First-principles data

WHfO5 in #12, under uniaxial strain of +1% in the [001] direction, other dimensions fixed by DFT (r2SCAN) → hole mass (harmonic mean over directions) 2.177 m_e, energy relative to the unstrained cell 1.357 meV/atom, uniaxial stress, positive in tension 3.484 GPa
V3Se4Te2 in #187 by rev-vdW-DF2 → density of states within about 0.2 eV of the Fermi level 0.617 states/eV per atom, spin polarisation near the Fermi level -28.40 %, largest spin moment on one atom 0.852 μB
AlLuB2O6 in #148, under biaxial strain of +1.6% in the (0001) plane by DFT (LDA) → calculated smallest direct gap 5.612 eV
MgC2 in #136, under biaxial strain of +1.5% in the (110) plane by DFT-PBEsol → mean electron effective mass 0.43 m_e
CmSe2 in #129 by DFT-PBEsol → density 9.874 g/cm³, mean distance to the nearest neighbour 2.934 Å, lattice constant a 4.050 Å, lattice constant c 8.303 Å, mean distance from the Cm site to its 9 nearest neighbours 3.003 Å
BiSnPdSb in #6 by DFT (r2SCAN) → density of states within about 0.2 eV of the Fermi level 0.322 states/eV per atom
C26H16O2 in P21/c, +1% biaxial strain in the (010) plane by r2SCAN+D3(BJ)-ATM (remark: doubtful: the cell isn't fully relaxed) → volume 10 Å³/atom; vs experimental value: unstrained C26H16O2 (P21/c): volume = 10.26 Å³/atom (296 K, diffraction)
cubic Laves phase Al2Ho, ε_[001] = +3.6%, uniaxial by DFT-PBEsol (remark: not the ground state) → volume 20 Å³/atom